Simulation summary

Task: estimate the r²SCAN result for ordered W0.5Mo0.5O3 in Amm2.
Answer: average volume per atom 14 A^3/atom

Task: estimate the r2SCAN+rVV10 result for GeSc4Te4 in C2/m.
Answer: average volume per atom 27 A^3/atom

Task: estimate the GGA-PBEsol result for B3HfNb in Cmcm.
Answer: average volume per atom 10 A^3/atom

Q: What does r²SCAN give for ZrGe2O6 in Pbcn?
A: The average volume per atom is 10 A^3/atom.

In the lab, As2CdK4 (R-3m) shows a volume of 38.42 Å³/atom (diffraction).
Q: What does HSE give for As2CdK4 in R-3m?
A: The average volume per atom is 39 A^3/atom.

Task: estimate the r²SCAN result for AlTa15 in Pm-3m.
Answer: average volume per atom 18 A^3/atom

Q: What does r2SCAN+U+rVV10 give for CuO8P2V in P2_1/m?
A: The average volume per atom is 11 A^3/atom.

Task: estimate the HSEsol result for Mg16OS7Te8 in I-4.
Answer: average volume per atom 26 A^3/atom